Calculated properties

Crystal  Space group  System  Method  Volume per atom [A^3/atom]  measured
alpha-PbO2-type GeO<sub>2</sub>  Pbcn  -  PET-OMAD-S (machine-learned potential)  9.2  GeO2 (P42/mnm): volume = 9.23 Å³/atom (diffraction)
rhombohedral In<sub>4</sub>Al<sub>3</sub>As<sub>4</sub>P<sub>3</sub>  R3m  -  r2SCAN  24.9  -
LuBi3Mo4N12  C2  -  PET-OMAD-S (machine-learned potential)  15.1  -
Ba4Zn2PNAs2  Pm  -1.5% biaxial strain in the (001) plane  SevenNet-l3i5 (machine-learned potential)  29.5  -
tetragonal Ta<sub>5</sub>Nb<sub>3</sub>  P4/mmm  -0.75% isotropic strain within the (001) plane  SevenNet-l3i5 (machine-learned potential)  18.2  -
cubic Ba<sub>2</sub>UMnS<sub>6</sub>  Fm-3m  -  SevenNet-0 (machine-learned potential)  25.0  -
Pu3Ge  P4mm  -  PBEsol  20.6  -
hexagonal CHCl<sub>3</sub>  P6<sub>3</sub>  3 GPa  optPBE-vdW  17.5  -
cubic ScPd<sub>2</sub>  Fd-3m  -  LDA  16.3  -
Pb5SSe2Te2  R3m  -  GFN1-xTB (tight binding)  27.0  -
tetragonal Ta<sub>3</sub>Ru  P4/mmm  -  PBEsol  16.5  -
cubic K<sub>3</sub>SbBr<sub>6</sub>  Fm-3m  -  revTPSS  41.4  -